First-principles data

(100) In₂SeS surface (Pmn2₁, No. 31), 6.1 Å film | PBE0@PBE (remark: doubtful: the step to a band edge, which was taken from another method's bands, may not hold here) | calculated bandgap energy: 2.21 eV
ZnBi₂Te₄ (zinc bismuth telluride) (R3̄m, No. 166), nanosheet, 2 layers | HSE06 | calculated bandgap energy: 0.68 eV
Rb₁₂IClBr₁₀ (C2/m, No. 12) | HSE06@PBE | calculated bandgap energy: 4.78 eV
YLaGeI₂ (R3m, No. 160), nanosheet, 1 layer | r2SCAN+rVV10 | calculated bandgap energy: 0.50 eV
LaY₃O₆ (lanthanum yttrium oxide) (P3m1, No. 156), (112̄0) facet, 3.7 Å film | r2SCAN | calculated bandgap energy: 3.32 eV
rock-salt ScSe (Fm-3m) | PBE | calculated bandgap energy: 0.00 eV
(001) fcc iridium surface, 15.3 Å film | PBE | calculated bandgap energy: 0.00 eV; vs experiment: bulk Ir (Fm-3m): band gap = 0 eV (a metal, no gap)
(112̄0) Zn₅S₃Se₂ surface (R3m, No. 160), 7.9 Å film | PBE | calculated bandgap energy: 2.25 eV